Computed values

hafnium cobalt boride (HfCoB) (Pmma)
functional: GGA-PBE
lattice constant a: 10.59 Å
lattice constant b: 3.303 Å
lattice constant c: 6.093 Å

AlY2BN4 (Cm), at 5 GPa
functional: GLLB-SC
hole mass (harmonic mean over directions): 1.771 m_e

Nb3SnSe2S6, sheet
functional: GGA-PBE
remark: doubtful
density of states within about 0.2 eV of the Fermi level: 0.398 states/eV per atom

Hg5S4Se (R3m)
functional: MACE-MPA-0 (machine-learned potential)
volume: 27.9 Å³ per atom

tetragonal STO, +3% shear strain between [110] and [001]
functional: LDA
calculated smallest direct gap: 1.881 eV
experiment: unstrained SrTiO3 (I4/mcm): band gap 3.2 eV (single crystal, 4.2 K, spectroscopic ellipsometry)

intermetallic Pt2CuAl6 (P-3m1)
functional: GGA-PBEsol
calculated band gap: 0.00 eV

sodium palladium carbide (Na2PdC2) (P-3m1)
functional: HSE06@PBE
calculated smallest direct gap: 1.829 eV
experiment: smallest direct gap 2.09 eV (powder, diffuse reflectance)

rock-salt VC (Fm-3m), -0.8% biaxial strain in the (001) plane
functional: GGA-PBEsol
lowest optical phonon at the zone centre (negative if imaginary): 557.8 cm⁻¹

GeSb2Te4 (I-4m2)
functional: optB88-vdW
volume: 33.4 Å³ per atom

ZrVN2 (P4/mmm)
functional: r²SCAN
remark: doubtful
spin polarisation near the Fermi level: 49.99 %
largest spin moment on one atom: 1.786 μB

PZO (P4mm), +3.6% biaxial strain in the (100) plane
functional: GGA-PBEsol
volume: 15.0 Å³ per atom
experiment: unstrained PbZrO3 (Pbam): volume 14.27 Å³/atom (100 K, diffraction)

Al4AsSb3 (P-4m2), on the lattice of Ga4AsSb3
functional: GGA-PBE
mean distance to the nearest neighbour: 2.629 Å
mean distance from the Al site to its 4 nearest neighbours: 2.645 Å

thallium nickel gallium fluoride (TlNiGaF6) (P-31c)
functional: r²SCAN
calculated gap between filled and empty bands at the mesh's k-points, which can be wider than the band gap (0 if under 0.1 eV): 2.96 eV

GeSiS2Se2 (P1), P1 order with 58% unlike pairs
functional: LDA
mean electron effective mass: 0.51 electron masses

barium copper selenide (Ba2CuSe3) (P-6)
functional: SevenNet-l3i5 (machine-learned potential)
formation energy: -1.14 eV per atom

sodium tantalum niobium oxide (Na2TaNbO6) (R-3)
functional: LDA
calculated band gap: 2.25 eV